NiAs-type PtSn (P63/mmc) was studied in RPBE, where its electronic density of states near the Fermi level (within about 0.2 eV) equals 0.402 states/eV per atom and its Fermi-surface average of vF equals 9.080 10⁵ m/s.

GeO8Sn3 (I-42m, No. 121) was studied in DFT-PBEsol, where its volume equals 10.9 Å³ per atom.

Within SevenNet-l3i5 (machine-learned potential), TaSbO5 (C2/m) is found to have a Voigt–Reuss–Hill shear modulus of 75.84 GPa, a Young's modulus (Voigt–Reuss–Hill average) of 200.3 GPa, a ν (Hill average) of 0.321, a longitudinal sound speed in the polycrystalline material of 6.684 km/s, a shear sound speed (polycrystalline) of 3.436 km/s and a Debye temperature (elastic) of 473.8 K.

Within DFT-PBEsol, Li2NbO6Ta (R-3, No. 148) is found to have an incompressibility of 149 GPa.

Within CHGNet 0.3.0 (machine-learned potential), B1 AlN is found to have a volume of 8.4 Å³ per atom. Measurements on AlN (P63mc) find a volume of 10.43 Å³/atom (diffraction).

MgS4SeZn4 (R3m, No. 160) (+1.5% biaxial strain in the (10-10) plane) was studied in DFT-PBEsol, where its c equals 48.25 Å, its density equals 3.928 g/cm³, its mean nearest-neighbour distance equals 2.357 Å, its shortest center-to-vertex distance in the Se coordination polyhedron equals 2.414 Å, its distance from selenium to the furthest atom in its first coordination sphere equals 2.459 Å and its strain along the (10-10) plane normal equals -1.270 %.

AsIZn2 (R3m, No. 160) was studied in DFT (LDA) (remark: without LO-TO splitting), where its maximum zone-center phonon frequency (no LO-TO splitting) equals 276 cm⁻¹.

InNaO2 (R-3m, No. 166) (+1.6% biaxial strain in the (0001) plane) was studied in DFT-PBE (remark: doubtful), where its hole effective mass (harmonic mean over directions) equals 2.586 m_e.

AlGaN4Y2 (Cm, No. 8) was studied in DFT-PBEsol, where its unit-cell parameter a equals 12.44 Å, its b equals 3.488 Å, its c equals 6.049 Å, its density equals 4.784 g/cm³, its mean nearest-neighbour distance equals 1.988 Å and its conventional unit cell angle β equals 119.1 °.

CCo2Te (Pmn2_1, No. 31) was studied in PET-OMat-S (machine-learned potential) (remark: without LO-TO splitting), where its maximum zone-center phonon frequency (no LO-TO splitting) equals 585 cm⁻¹.

Within DFT-HSE06, CeCuGdO4 (Cmcm, No. 63) is found to have a total magnetic moment per atom of 1.08 μB/atom.

Within GW (G0W0 from LDA), zinc-blende ZnSe (F-43m) (+2% biaxial strain in the (111) plane, other dimensions held) is found to have a computed minimum direct energy gap of 1.552 eV. Measurements on unstrained ZnSe (zincblende, F-43m) find a band gap of 2.82 eV (direct).